Q: What does r²SCAN's bands fitted to HSE06's (with spin-orbit coupling) give for Zn5Te4S in Imm2 (temperature: 900, bands: hse06, doping: 19)?
A: The bandgap of the input band structure (HSE06 with spin-orbit coupling, negative if the bands overlap) is 1.81 eV.

Q: What does r²SCAN+DMFT at 600 K, paramagnetic give for MnSb2Se4 in C2/m (double counting: following, kelvin: 600)?
A: The computed paramagnetic-phase band gap from dynamical mean-field theory is 1.2 eV, the largest long-lived local moment along one axis in paramagnetic DMFT is 4.78 μB and the maximum instantaneous local moment along a single axis (DMFT) is 4.80 μB.
In experiments on MnSb2Se4 (C2/m), the band gap is 0.31 eV (powder, infrared diffuse reflectance).